tetragonal MgLa2Ca (#123), cell parameters taken from CaLa2Zn; DFT-LDA; density of states within about 0.2 eV of the Fermi level 0.937 states/eV per atom; mean Fermi velocity 2.872 10⁵ m/s
hexagonal scandium monotelluride (#194), at 1.5 gigapascals; DFT-LDA; volume 23.1 Å³ per atom; vs measured: ScTe (P63/mmc) at ambient pressure: volume 24.71 Å³/atom (293 K, diffraction)
tetragonal GaMnSi (#139), biaxially strained by +1% in the (001) plane; SevenNet-0 (machine-learned potential) (remark: without LO-TO splitting); highest zone-center phonon 330 cm⁻¹
orthorhombic Ti2ZrNbN4 (#25), cell parameters taken from HfZrTi2N4; mBEEF; calculated band gap 0.00 eV
tetragonal Al2GaInSb4 (#82); PET-MAD-S 1.6 (machine-learned potential); shear modulus (Hill average) 24.54 GPa; Young's modulus (Hill average) 62.84 GPa; elastic constant C11 69.35 GPa; elastic constant C12 36.38 GPa; elastic constant C13 36.89 GPa; elastic constant C33 69.63 GPa
triclinic PuCs2Br3Cl3 (#1); r2SCAN meta-GGA; magnetic moment 0.44 μB per atom
orthorhombic CuRhRuTa (#47); LDA (VWN); density of states within about 0.2 eV of the Fermi level 0.927 states/eV per atom; mean Fermi velocity 2.718 10⁵ m/s
rhombohedral Ge4SnSSe4 (#160), +0.75% [1-100] uniaxial strain; GGA-PBEsol (remark: without LO-TO splitting); highest zone-center phonon 230 cm⁻¹
monoclinic AgLaCaS3 (#11); GGA-PBEsol; lowest optical phonon at the zone centre (negative if imaginary) 56.76 cm⁻¹
orthorhombic SnPb (#53); HSE06 hybrid DFT; calculated band gap 0.00 eV
trigonal GaIn2Na3O6 (#162), +2% [0001] uniaxial strain; LMBJ; calculated smallest direct gap 4.973 eV
Pb3Ge5 (Pmm2); HSE06 hybrid DFT; calculated band gap 0.00 eV
hexagonal Ga2Ag3Dy (#191); GGA-PBEsol; density 9.088 g/cm³; mean distance to the nearest neighbour 2.759 Å; lattice constant a 5.566 Å; lattice constant c 4.260 Å; mean distance from the Ag site to its 8 nearest neighbours 2.726 Å
monoclinic NbLaSr2O6 (#12); HSE06 hybrid DFT; hole mass (harmonic mean over directions) 2.828 m_e; shear modulus (Hill average) 49.39 GPa; Young's modulus (Hill average) 131.9 GPa; highest zone-centre vibration of the computed cell 773.9 cm⁻¹; Poisson's ratio (Hill average) 0.335; longitudinal speed of sound in a polycrystal 5.997 km/s
PbGe5SiC (Pmm2); PET-OMAD-S (machine-learned potential); formation energy 0.36 eV per atom
rhombohedral Zn4LiAu2 (#166); GGA-PBEsol; formation energy -0.27 eV per atom
Mn2Fe2PdNi (P2/m); HSE06 hybrid DFT; density of states within about 0.2 eV of the Fermi level 0.338 states/eV per atom; spin polarisation near the Fermi level -37.51 %; largest spin moment on one atom 4.093 μB
Ag2B2SeTe3 (C2), -1.5% biaxial strain in the (001) plane; r2SCAN meta-GGA; lowest optical phonon at the zone centre (negative if imaginary) 32.45 cm⁻¹
Ba2SiO4 (Fddd); AM05; volume 17.4 Å³ per atom; vs measured: Ba2SiO4 (Pnma): volume 15.84 Å³/atom (diffraction)
hexagonal PbSn2Te3 (#182); r2SCAN meta-GGA; volume 33.8 Å³ per atom
rhombohedral Ga4BAs5 (#160), +0.5% [11-20] uniaxial strain; MACE-MPA-0 (machine-learned potential); lowest optical phonon at the zone centre (negative if imaginary) 43.91 cm⁻¹
orthorhombic ZnCuAuAg (#47); GGA-PBEsol; lowest optical phonon at the zone centre (negative if imaginary) 91.10 cm⁻¹
SrAgI2Br (C2), on the lattice of BaAgI2Br; r²SCAN+D3(BJ); lowest optical phonon at the zone centre (negative if imaginary) 19.49 cm⁻¹; mean electronic relative permittivity 3.788; long-wavelength refractive index (mean over directions) 1.946
cubic AlAgC4N4 (#215); vdW-DF3-opt2; formation energy 0.31 eV per atom
hexagonal zinc telluride (#186), +4.5% [0001] uniaxial strain; DD-RSH-CAM; calculated band gap 2.09 eV; vs measured: ZnTe (P63mc): band gap 2.3 eV (nanostructure, micro-photoluminescence of single nanowires at room temperature)
NiAuSn (I4/mmm), +0.75% uniaxial strain along [100]; GGA-PBEsol; lowest optical phonon at the zone centre (negative if imaginary) 62.11 cm⁻¹
tetragonal AlCuPt2 (#123); HSE06 hybrid DFT; density of states within about 0.4 eV of the Fermi level 0.170 states/eV per atom
GeSi8C (R3m), at 16 GPa; GFN1-xTB (tight binding); density of states within about 0.2 eV of the Fermi level 0.100 states/eV per atom
roquesite (copper indium sulfide), biaxially strained by -1.5% in the (001) plane; r2SCAN meta-GGA (remark: without LO-TO splitting); highest zone-center phonon 326 cm⁻¹; vs measured: unstrained CuInS2 (I-42d): highest zone-centre phonon 328 cm⁻¹ (infrared spectroscopy)
tetragonal Tl2CuAgSe4 (#121); r2SCAN meta-GGA; density of states within about 0.4 eV of the Fermi level 0.205 states/eV per atom; highest zone-centre vibration of the computed cell 187.5 cm⁻¹
trigonal InCu2LaO4 (#164), biaxially strained by -3% in the (0001) plane; HSE06 hybrid DFT; strain normal to the (0001) plane 2.118 %
tetragonal Al4Fe5Si (#123), +3% (110) biaxial strain, out-of-plane dimension fixed; TM; density of states within about 0.2 eV of the Fermi level 1.050 states/eV per atom; spin polarisation near the Fermi level -40.37 %; largest spin moment on one atom 0.867 μB